[r²SCAN+D3(BJ)] phosphorus (P) (space group P2/m, no. 10): volume per atom = 19.9 A^3/atom; vs experiment: P (Cmce): volume = 19.03 Å³/atom (293 K, diffraction)
[rMS-RPBEl] Ni2Al3 (space group I4/mmm, no. 139): formation energy from the elements = -0.54 eV per atom; vs experiment: Ni2Al3 (δ, P-3m1): formation enthalpy = -282.6 kJ/mol
[DFT-r2SCAN] Mn2InAl (space group P4/mmm, no. 123) (remark: doubtful: the cells may differ in a second way, such as a distortion that only some of them made, so their differences needn't come from the stated change): largest atomic spin magnetic moment = 3.525 Bohr magnetons
[HSE06@PBE] InGaN2 (space group P3m1, no. 156): theoretical VBM–CBM gap = 1.23 eV; vs experiment: In0.5Ga0.5N (alloy, wurtzite, P63mc): band gap = 1.75 eV (film, 295 K, optical absorption)